compound & symmetry & system & method & remark & result & lab value \\
\hline
Hg3Zn & Fm-3m & - & PBE & doubtful: it includes the strain energy of another functional's geometry & energy per atom referenced to the Pm$\bar{3}$m structure -3.12 meV per atom & - \\
Mo3Mn3Pt2 & P-6m2 & +2.4% uniaxial strain along [1-100] & PBEsol & - & unit-cell parameter a 5.525 angstrom; lattice constant c 4.197 angstrom; volumetric mass density 12.82 g/cc; average nearest-neighbor distance ⟨d$_{NN}$⟩ 2.561 angstrom; minimum first-shell coordination distance d$_{min}$ of Mo 2.556 angstrom; largest Mo–ligand distance in the first coordination shell 2.932 angstrom & - \\
Ga$_{3}$AlSb$_{4}$ & No. 215 & -2.4% isotropic strain within the (110) plane & PBE & - & volumetric mass density 5.165 g/cc; average nearest-neighbor distance ⟨d$_{NN}$⟩ 2.649 angstrom; minimum first-shell coordination distance d$_{min}$ of Sb 2.648 angstrom; largest Sb–ligand distance in the first coordination shell 2.680 angstrom; strain component in the direction normal to (110) 1.529 % & - \\
CoSe & P63/mmc & at 3 GPa & WC & - & cell volume per atom 14.2 Å3/atom & CoSe (P63/mmc) at ambient pressure: volume = 15.12 Å³/atom (diffraction) \\
MoWS$_{2}$Se$_{2}$ & No. 187 & uniaxially strained by -0.75% along [1$\bar{1}$00] & r²SCAN+D3(BJ)-ATM & - & electron band mass 0.42 m0 & - \\
CuPt-ordered InGaSb2 & R3m & - & PBE+D3(BJ) & - & VRH shear modulus G 23.34 GPa; E$_{VRH}$ 59.54 GPa; C$_{11}$ 78.12 GPa; C$_{12}$ 28.70 GPa; C$_{13}$ 24.33 GPa; C$_{33}$ 87.06 GPa & - \\
Ga$_{2}$AsBi & No. 115 & P = 1.5 GPa & optB86b-vdW & - & D(E) averaged from about 0.2 eV below to about 0.2 eV above E$_{F}$ 0.417 states/eV per atom; average Fermi velocity 9.997 10⁵ m/s & - \\
InMg$_{2}$SbO$_{2}$ & No. 139 & P = 4 GPa & PBE & - & calculated band gap 0.00 eV & - \\